Calculated properties

LDA gives hexagonal CoRuTa (space group P6₃/mmc) ([0001] axis strained uniaxially by -3%) a volume of 13 Å³ per atom. r2SCAN predicts that InGa2P3 (space group Cmc21) (+2.4% biaxial strain in the (100) plane) has a volume of 23 Å³ per atom. PET-OMat-S (machine-learned potential) predicts that orthorhombic HfSc₂N (space group Immm) (biaxially strained by +1.2% in the (001) plane) has a volume of 18 Å³ per atom. PBEsol predicts that hexagonal ZnHf₄GeC₂ (space group P-6m2) has a volume of 16 Å³ per atom. HISS gives TiAu4 (space group I4/m) a volume of 17 Å³ per atom. r2SCAN predicts that rhombohedral ordered In₀.₂₅Ga₀.₇₅Sb₀.₅As₀.₅ (space group R3m) has a volume of 27 Å³ per atom. PBEsol gives ScZnAlO4 (space group R3m) (+1.2% uniaxial strain along [0001]) a volume of 11 Å³ per atom. PET-OMAD-S (machine-learned potential) predicts that trigonal Ga₂Au₂ScCa (space group P-3m1) has a volume of 20 Å³ per atom. HSE06 predicts that CuTaGe (space group I4/mmm) has a volume of 15 Å³ per atom. As measured, SnCa2O4 (Pbam) at ambient pressure has a volume of 13.02 Å³/atom (diffraction). MACE-MPA-0 (machine-learned potential) predicts that monoclinic SnCa₂O₄ (space group P2₁/m) (at 4 gigapascals) has a volume of 15 Å³ per atom. PBEsol gives orthorhombic YSmO₂Br₂ (space group Imma) a volume of 20 Å³ per atom. B1WC predicts that cubic BiInCs₂Cl₆ (space group Fm-3m) has a volume of 35 Å³ per atom. r2SCAN predicts that Y2LuAlO (space group P4/mmm) (at 15 GPa) has a volume of 18 Å³ per atom. MACE-MPA-0 (machine-learned potential) predicts that CuAgGaBO4 (space group I-4) has a volume of 11 Å³ per atom. PET-MAD-S 1.6 (machine-learned potential) gives TaSiP (space group P4/nmm) a volume of 15 Å³ per atom. r2SCAN gives tetragonal ordered Cd₀.₇₅Zn₀.₂₅Pt (space group I4/mmm) a volume of 16 Å³ per atom.